Simulation summary

When FeGaRh2O6 (P-6m2) is calculated with r²SCAN+U, the atomic volume is 11 Å³ per atom.

When MnPO4·H2O (C2/c) is measured, the volume is 9.76 Å³/atom (diffraction). When monoclinic MnPO4·H2O (C2/c) is calculated with r²SCAN+U+rVV10, the atomic volume is 10 Å³ per atom.

When TiCo3B2 (P6/mmm) is calculated with PBE, the atomic volume is 10 Å³ per atom.

When Ba2TiO4 (P21/c) is measured, the volume is 17.65 Å³/atom (diffraction). We ran HSE06 on beta-Ba2TiO4 and found that its atomic volume is 18 Å³ per atom.

In experiments on Pd3B (Pnma), the volume is 12.49 Å³/atom (diffraction). We ran PBE on orthorhombic Pd3B (Pnma) and found that its atomic volume is 13 Å³ per atom.

As measured, PtCOCl2 (P42/m) has a volume of 22.04 Å³/atom (diffraction). When PtCOCl2 (P21/c) is calculated with r²SCAN+D4, the atomic volume is 24 Å³ per atom.

Experimentally, K2MoCl6 (Fm-3m) has a volume of 26.55 Å³/atom (diffraction). We ran r²SCAN+U+rVV10 on K2MoCl6 (P4/mnc) and found that its atomic volume is 26 Å³ per atom.

When trigonal AcSiI (P-3m1) is calculated with optB86b-vdW, the atomic volume is 33 Å³ per atom.

As measured, NaMgF3 (Pnma) has a volume of 11.29 Å³/atom (diffraction). We ran r2SCAN on orthorhombic NaMgF3 (Pnma) and found that its atomic volume is 11 Å³ per atom.

When orthorhombic Ag2AuI3 (Cmc21) is calculated with r²SCAN+rVV10, the atomic volume is 32 Å³ per atom.

When orthorhombic Nd2Cu2Cd (Cmmm) is calculated with r2SCAN, the atomic volume is 23 Å³ per atom.

We ran PBEsol on orthorhombic LuPtAl2 (Cmcm) and found that its atomic volume is 18 Å³ per atom.

Experiment gives LaCrO3 (Pnma) a volume of 11.71 Å³/atom (298 K, diffraction). When LaCrO3 (Pnma) is calculated with r2SCAN, the atomic volume is 12 Å³ per atom.

We ran r2SCAN on Nb3Mo3AlSn (R3) and found that its atomic volume is 17 Å³ per atom.

We ran r²SCAN+rVV10 on tetragonal BaFe2Sb2 (I4/mmm) and found that its atomic volume is 25 Å³ per atom.

We ran r2SCAN on hexagonal CuTaSe2 (P63mc) and found that its atomic volume is 19 Å³ per atom.

When Cs2CaFeHf2F14 (Amm2) is calculated with r²SCAN+U, the atomic volume is 16 Å³ per atom.

When SrCaSi (Pnma) is measured, the volume is 30.63 Å³/atom (diffraction). When cubic SrCaSi (F-43m) is calculated with r²SCAN+rVV10, the atomic volume is 33 Å³ per atom.

When triclinic Au2ReBr6 (P-1) is calculated with r²SCAN+rVV10, the atomic volume is 28 Å³ per atom.

Measurements on TiCu (P4/nmm) find a volume of 14.22 Å³/atom (diffraction). We ran r2SCAN on γ-TiCu (P4/nmm) and found that its atomic volume is 14 Å³ per atom.

We ran r2SCAN on tetragonal Na2AgCd2O2F3 (I4mm) and found that its atomic volume is 13 Å³ per atom.

When orthorhombic Ca2IrSi (Amm2) is calculated with r2SCAN, the atomic volume is 24 Å³ per atom.

We ran HSE06 on rhombohedral LiScS2 (R-3m) and found that its atomic volume is 18 Å³ per atom.

We ran r2SCAN on monoclinic TiV2O7 (C2/m) and found that its atomic volume is 19 Å³ per atom.

When monoclinic C3O3N3Cl3 (C2/c) is calculated with HSE06+D3, the atomic volume is 16 Å³ per atom.

When monoclinic RbCrBr3 (P21/c) is calculated with r²SCAN+rVV10, the atomic volume is 30 Å³ per atom.

When orthorhombic CsGeCl3 (Ama2) is calculated with HSEsol, the atomic volume is 34 Å³ per atom.

When TbDyO2Cl2 (Pmma) is calculated with PBE, the atomic volume is 17 Å³ per atom.

We ran PBE on tetragonal Rb3IrO4 (I4/mmm) and found that its atomic volume is 21 Å³ per atom.

We ran r²SCAN+rVV10 on Mn3ScO5H (P-3m1) and found that its atomic volume is 12 Å³ per atom.

When K2Cu2TiS4 (P42/nnm) is calculated with PBE, the atomic volume is 23 Å³ per atom.

When monoclinic Mg2MnWO6 (Pc) is calculated with r²SCAN+U, the atomic volume is 10 Å³ per atom.